DFT results

Within DFT (r2SCAN), ordered Cs0.5Rb0.5SbO3 (Fm-3m) is found to have a cell volume per atom of 14 Å³ per atom.

ordered In1.5Ga0.5NAs (Cmm2) was studied in MACE-MPA-0 (machine-learned potential), where its cell volume per atom equals 20 Å³ per atom.

Within PBE+D3(BJ), the platinum rhodium telluride PtRhTe4 (C2/m) is found to have a cell volume per atom of 24 Å³ per atom.

Within DFT-PBEsol, HfTiN2 (Pmmn) is found to have a cell volume per atom of 10 Å³ per atom.

As measured, BaSi6 (Cmcm) has a volume of 19.84 Å³/atom (293 K, diffraction). Within PET-MAD-S 1.6 (machine-learned potential), the barium silicide BaSi6 (Cmcm) is found to have a cell volume per atom of 20 Å³ per atom.

In experiments on Li4NH (I41/a), the volume is 9.79 Å³/atom (293 K, diffraction). Li4NH (I41/a) was studied in DFT (r2SCAN), where its cell volume per atom equals 10 Å³ per atom.

Cd4Hg4Te3SSe4 (R3m) was studied in PET-OMAD-S (machine-learned potential), where its cell volume per atom equals 30 Å³ per atom.

Within PET-MAD-S 1.6 (machine-learned potential), ordered Sn0.375Si0.125Ge0.5 (P-43m) is found to have a cell volume per atom of 27 Å³ per atom.

ordered Sn1.5Ge1.5P4 (P-6) was studied in DFT (r2SCAN), where its cell volume per atom equals 26 Å³ per atom.

B2 RhAl (Pm-3m) was studied in DFT-PBE, where its cell volume per atom equals 14 Å³ per atom.

intermetallic CoNiIn2 (P4/mmm) was studied in MACE-MPA-0 (machine-learned potential), where its cell volume per atom equals 15 Å³ per atom.

intermetallic AuCu2 (P-3m1) was studied in DFT-PBE, where its cell volume per atom equals 14 Å³ per atom.

Within PET-OMAD-S (machine-learned potential), ordered Cd0.5Zn0.5Te (P3m1) is found to have a cell volume per atom of 31 Å³ per atom.

Within MACE-MPA-0 (machine-learned potential), CoIr2Al3 (P-3m1) is found to have a cell volume per atom of 13 Å³ per atom.

ordered In0.8Al0.2P (I-4) was studied in DFT-PBE, where its cell volume per atom equals 25 Å³ per atom.

the cesium barium iodide CsBaI3 (Pnma) was studied in DFT-PBEsol (remark: doubtful: a label or description may not fit the structure that was computed), where its cell volume per atom equals 48 Å³ per atom.